defect wurtzite HC2N3, neutral nitrogen interstitial, 48-atom cell by HSE -> calculated widest gap near the Fermi level 2.344 eV, calculated gap between filled and empty levels 2.344 eV, net spin moment of the cell 1 μB
BiSO (I4/mmm) by DD-RSH-CAM -> calculated widest gap near the Fermi level 1.102 eV, calculated gap between filled and empty levels 1.102 eV
GaSF, Ge substituting for Ga in a sheet, 1 in 12 by HSE -> calculated widest gap near the Fermi level 2.273 eV, calculated gap between filled and empty levels 1.465 eV, net spin moment of the cell 1 μB, largest spin moment on one atom 0.219 μB
Pb2SeO4F2 (C2/c) by r2SCAN+rVV10 -> calculated widest gap near the Fermi level 3.912 eV, calculated gap between filled and empty levels 3.912 eV
ordered W0.75Mo0.25S0.5Te1.5 (Pmm2), neutral sulfur-on-tungsten antisite defect (site 2 of 3), 48-atom cell by HSE -> calculated widest gap near the Fermi level 0.500 eV, calculated gap between filled and empty levels 0.500 eV
ordered In0.625Al0.375As (Cm), neutral indium vacancy (site 4 of 5), 32-atom cell by HSE -> calculated widest gap near the Fermi level 1.010 eV, calculated gap between filled and empty levels 0.000 eV
cubic magnesium germanide, silver at the magnesium position, 1 in 16 by LDA (remark: doubtful) -> calculated widest gap near the Fermi level 0.317 eV [measured: undoped Mg2Ge (Fm-3m): band gap 0.54 eV (polycrystal)]
tetradymite-type Bi2Te2Se, antimony at the bismuth position, 1 in 14 by rev-vdW-DF2 -> calculated widest gap near the Fermi level 0.247 eV, calculated gap between filled and empty levels 0.247 eV [measured: undoped Bi2Te2Se (R-3m): band gap 0.3 eV]
HfSnPtSe6, sheet by GGA-PBEsol -> calculated widest gap near the Fermi level 0.841 eV, calculated gap between filled and empty levels 0.841 eV
Sr2GeS4 (P21/m) by WC -> calculated widest gap near the Fermi level 2.172 eV, calculated gap between filled and empty levels 2.172 eV
strontium carbonate (SrCO3) (Imm2), neutral oxygen vacancy (4-fold site), 30-atom cell by HSE -> calculated widest gap near the Fermi level 4.488 eV, calculated gap between filled and empty levels 4.488 eV
tetragonal barium peroxide, titanium at the barium position, 1 in 8 by DSH -> calculated widest gap near the Fermi level 5.592 eV, calculated gap between filled and empty levels 5.592 eV
Sc5AgSe8 (I-4m2), Al substituting for Sc (4-fold site), 1 in 10 by HSE -> calculated widest gap near the Fermi level 1.641 eV, calculated gap between filled and empty levels 1.641 eV
Zn2SeTe (P1), P substituting for Se (site 1 of 2), 1 in 8 by r2SCAN+rVV10 -> calculated widest gap near the Fermi level 1.623 eV, calculated gap between filled and empty levels 0.000 eV [measured: undoped ZnSe0.5Te0.5 (alloy, F-43m): band gap 2.12 eV]
stannite-type Cu2HgSiTe4, selenium at the tellurium position, 1 in 16 by r²SCAN -> calculated widest gap near the Fermi level 0.240 eV, calculated gap between filled and empty levels 0.240 eV
ScGa3Al3N7 (R3m), zinc at the gallium position (site 2 of 3), 8.33% Zn by HSE -> calculated widest gap near the Fermi level 2.348 eV, calculated gap between filled and empty levels 0.000 eV